Simulation summary

When monoclinic C₅H₉ON (P2₁/c, no. 14) is calculated with derived from HSE06, and from the study of self-trapping (r2SCAN+rVV10, with the carrier's self-interaction removed), with any spin-orbit correction, the calculated conduction band minimum relative to the small hole polaron level, with any spin-orbit correction to E_g is 2.49 eV.
When rhombohedral NaBiS₂ (R-3m, no. 166) is calculated with r2SCAN+rVV10, the formation energy per atom is -0.90 eV per atom.
We ran HSE06 on trirutile-type Bi₂MgO₆ and found that its formation energy per atom is -1.19 eV per atom.
We ran r2SCAN on hexagonal DyZnSn (P6₃/mmc, no. 194) and found that its G is 50 GPa and its modulus of elasticity in tension is 122 GPa.
When tetragonal LiCu₂₃Ta₈Se₃₂ (P-42m, no. 111) is calculated with r2SCANh, the calculated band gap is 2.40 eV.
We ran HSE06 on BaSr3Ti4O12 (I4mm) and found that its calculated band gap is 3.39 eV. Measurements on Ba0.25Sr0.75TiO3 (alloy, Pm-3m) find a band gap of 3.4 eV (film, UV-vis spectrophotometry).
When orthorhombic Ti₃GeN (Cmcm, no. 63) is calculated with r2SCAN, the net spin moment is 0.00 μB per atom.
We ran r2SCAN+U on the (011) surface of β-VO(SO4) (Pnma) and found that its surface energy γ is 0.57 J m-2.
We ran r2SCAN+rVV10 on monoclinic Pb₁₅FeS₄₈ (Cm, no. 8) and found that its mean atomic volume is 25.7 Å³/atom.
We ran r2SCAN on orthorhombic BaSr₁₁Lu₂₄O₄₈ (Imm2, no. 44) and found that its ρ is 8.47 g/cm^3, its signed distance to the hull of all other phases (positive above) is 36 meV per atom and its cohesive energy per atom is 6.71 eV per atom.
We ran HSE06 on trigonal Bi₂Mg₄O₉ (P-3c1, no. 165) and found that its net spin moment is 0.00 μB per atom.
When tetragonal SrCuF₄ (I4/mcm, no. 140) is calculated with r2SCAN+U, the calculated E_g^dir is 3.78 eV and the calculated electronic band gap E_g with SOC included is 3.71 eV.
We ran r2SCAN on an interstitial Li atom in orthorhombic SrZnO₂ (Pnma, no. 62) (remark: may include the filling of a band) and found that its binding energy for single-Li insertion is -1.44 eV and its voltage on addition of one Li atom is -1.44 V.
When a (11-20)-oriented rhombohedral Fe₇Al₃ surface (R-3m, no. 166) (slab: large) is calculated with RPBE, the E_ads of COOH (RPBE) is -0.90 eV, the E_ads of HCOO (RPBE) is -1.41 eV and the COOH adsorption energy minus HCOO adsorption energy using the RPBE functional is 0.502 eV.
When orthorhombic MnRhGe (Pnma, no. 62) is calculated with r2SCAN, the bulk modulus B is 134 GPa.
When monoclinic BaMg₂(PO₄)₂ (P2₁/c, no. 14) (spin-paired calculation) is calculated with r2SCAN0, the formation energy per atom is -3.02 eV per atom.